{"formula": "ordered Sc0.5Al0.5N", "sg": "P4/mmm", "case": "-1.5% [110] uniaxial strain, lateral dimensions fixed", "xc": "PBEsol", "hole effective mass (harmonic mean over directions) [m_0]": 0.258, "strain energy [meV per atom]": 3.292, "stress along the uniaxial loading direction (positive for tension) [GPa]": -6.998}
{"formula": "CrB-type NbB", "xc": "PBEsol", "cell parameter a [Å]": 3.276, "cell parameter along the b axis [Å]": 8.690, "cell parameter along the c axis [Å]": 3.154, "ρ [g/cm3]": 7.674, "nearest-neighbor distance averaged over all atoms [Å]": 2.137, "measured": "a = 3.297, b = 8.722, c = 3.165 Å (on the paper's own axes), density 7.6 g/cm³ (orthorhombic, theoretical density)"}
{"formula": "NaTaN2", "sg": "R-3m", "case": "(11-20) plane strained biaxially by -0.8%", "xc": "PBEsol", "V/N [Å³ per atom]": 11.6}
{"formula": "K2PdBr4", "sg": "P4/mmm", "xc": "LDA", "remark": "doubtful", "hole effective mass (harmonic mean over directions) [m_0]": 2.571}
{"formula": "TaCu2Ga", "sg": "Fm-3m", "xc": "rSCAN", "calculated band gap [eV]": 0.00}
{"formula": "C", "sg": "Fd-3m", "case": "+2% biaxial strain in the (001) plane", "xc": "HSE06@PBE", "calculated direct gap E_g,dir [eV]": 6.375, "measured": "unstrained C (diamond, Fd-3m): smallest direct gap 7.4 eV (300 K)"}
{"formula": "ordered Mg0.5Zn0.5O", "sg": "P3m1", "case": "(0001) plane strained biaxially by +2%", "xc": "PBEsol", "out-of-plane strain normal to (0001) [%]": -2.722}
{"formula": "WC-type TaC", "xc": "PBE", "electronic density of states near the Fermi level (within about 0.2 eV) [states/eV per atom]": 0.835, "mean magnitude of the group velocity on the Fermi surface [10⁵ m/s]": 3.637}
{"formula": "φ-AgIn2", "case": "+1% biaxial strain in (001), no Poisson relaxation", "xc": "PBEsol", "out-of-plane (c-axis) ρλ product [10⁻¹⁶ Ω m²]": 9.688, "mean in-plane stress (negative in compression) [GPa]": 1.483}
{"formula": "cubic BAs", "xc": "r2SCAN", "calculated direct gap E_g,dir [eV]": 3.438, "measured": "smallest direct gap 4.12 eV (zinc blende, 300 K, spectroscopic ellipsometry)"}
{"formula": "ordered In0.5Ga0.5N", "sg": "P-4m2", "case": "(110) plane strained biaxially by +2%", "xc": "PBEsol", "out-of-plane strain normal to (110) [%]": -2.526}
{"formula": "WMoGe", "sg": "P3m1", "xc": "PET-OMat-S (machine-learned potential)", "remark": "doubtful: the cell is unstable against strain in DFT", "C11 [GPa]": 162.6, "C12 [GPa]": 204.9, "C13 [GPa]": 160.1, "C33 [GPa]": 365.7, "C44 [GPa]": 14.58}